Calculated properties

compound; symmetry; case; functional; remark; result; observed
boron arsenide (BAs); P6₃/mmc; -; rev-vdW-DF2; -; cell volume per atom 18.2 A^3/atom; BAs (F-43m): volume = 13.63 Å³/atom (diffraction)
AlBN₂; P-4m2; O-on-N substitution (O_N), 1 in 16; vdW-DF-cx; doubtful: the moment doesn't fit the electron count, so bands are partly filled on this k-mesh; "M_tot per cell 0.594 μ_B; largest local magnetic moment (spin contribution) 0.152 μ_B"; -
lithium carbonate (Li₂CO₃); C2/m; -; HSE06@PBE; -; computed electronic band gap 6.57 eV; Li2CO3 (C2/c): optical gap = 7.5 eV (roughly, between 7.1 and 7.6 eV by the onset's assumed shape, at 295 K, by reflection electron energy loss spectroscopy)
SnZnSe2; R3m; -; PET-MAD-S 1.6+D3(BJ) (machine-learned potential); -; ΔE_f -0.51 eV/atom; -
CaF2-type nickel disilicide (110) surface; -; 11.5 Å film; SevenNet-0 (machine-learned potential); -; surface energy σ 0.83 J m-2; -
Ti₄C₂Te₃Se; Amm2; -; LDA; doubtful: it includes the strain energy of another functional's geometry; ΔE_f -0.49 eV/atom; -
Ti₃WC₂; Ima2; neutral C vacancy (V_C) (next to 4 Ti and 2 W), 24-atom cell, from the pure elements; r²SCAN+SOC; doubtful: it includes the strain energy of another functional's geometry; E_f 2.48 eV; -
aluminum oxychloride (AlOCl); Pmmn; -; rev-vdW-DF2; -; computed minimum direct energy gap 5.915 eV; -